First-principles data

DFT-PBE run on GdMgNiSn (F-43m) finished: volume per atom = 19.8 A^3/atom
optB86b-vdW run on tetragonal Ti₃YGe (P4/nmm) finished: volume per atom = 19.2 A^3/atom
r²SCAN+rVV10 run on rhombohedral Sn₃Cs₄Br₁₂ (R3̄m) finished: volume per atom = 36.7 A^3/atom
DFT-HSE06 run on Fe2O3 (P-31c) finished: volume per atom = 10.1 A^3/atom; vs measured: Fe2O3 (R-3c): volume = 10.06 Å³/atom (diffraction)
r²SCANh run on hexagonal Ta₂ZnBa₃O₉ (P6₃/mmc) finished: volume per atom = 14.3 A^3/atom
r²SCAN+U run on Ca2FeTaO6 (R3) finished: volume per atom = 11.9 A^3/atom
DFT-r2SCAN run on triclinic WGaGdO₆ (P1̄) finished: volume per atom = 12.2 A^3/atom
r²SCAN+rVV10 run on Eu2SBr2 (P-3m1) finished: volume per atom = 30.6 A^3/atom
r²SCAN+rVV10 run on monoclinic CaHAsO₄·2H₂O (Cc) finished: volume per atom = 9.7 A^3/atom; vs measured: volume = 10.11 Å³/atom (diffraction)
DFT-r2SCAN run on cubic MgAc₂GeO₆ (Fm3̄m) finished: volume per atom = 12.2 A^3/atom
DFT-r2SCAN run on tetragonal ZnPtLaSi₂ (I4mm) finished: volume per atom = 18.8 A^3/atom
r²SCAN+U run on rhombohedral NiNaF₃ (R3c) finished: volume per atom = 11.6 A^3/atom; vs measured: NiNaF3 (Pnma): volume = 11.42 Å³/atom (diffraction)